{"formula": "tetragonal Au3Mn2Mg", "sg": "P4/mmm", "xc": "HISS", "remark": "not the ground state", "density of states within about 0.2 eV of the Fermi level [states/eV per atom]": 0.274, "spin polarisation near the Fermi level [%]": -17.49, "largest spin moment on one atom [μB]": 4.593}
{"formula": "2H-tungsten diselenide", "case": "under uniaxial strain of -1% in the [11-20] direction", "xc": "rev-vdW-DF2", "volume [Å³ per atom]": 20.4, "measured": "unstrained WSe2 (P63/mmc): volume 20.26 Å³/atom (diffraction)"}
{"formula": "monoclinic Sc2CaSrN2O2", "sg": "Pm", "xc": "DFT (r2SCAN)", "volume [Å³ per atom]": 16.6}
{"formula": "tetragonal Ga5NiSc", "sg": "P4/mmm", "xc": "MS2", "volume [Å³ per atom]": 15.9}
{"formula": "CoPt3", "sg": "C2/m", "case": "+3.6% biaxial strain in the (001) plane, other dimensions held", "xc": "PBEsol+SOC", "density of states within about 0.2 eV of the Fermi level [states/eV per atom]": 1.328, "largest spin moment on one atom [μB]": 2.067, "largest orbital moment on one atom, in size [μB]": 0.081, "measured": "unstrained CoPt3 (Cu3Au type, Pm-3m): ordered moment 1.64 μB (for Co, atomically ordered)"}
{"formula": "TiCu3S4", "sg": "P-43m", "xc": "MACE-MPA-0 (machine-learned potential)", "energy of formation [eV per atom]": -0.67}
{"formula": "cubic SnNiP", "sg": "F-43m", "xc": "DFT (r2SCAN)", "energy of formation [eV per atom]": 0.01}
{"formula": "tetragonal ZnPt4Cd3", "sg": "I4/mmm", "xc": "DFT (r2SCAN)", "lowest optical phonon at the zone centre (negative if imaginary) [cm⁻¹]": 66.83}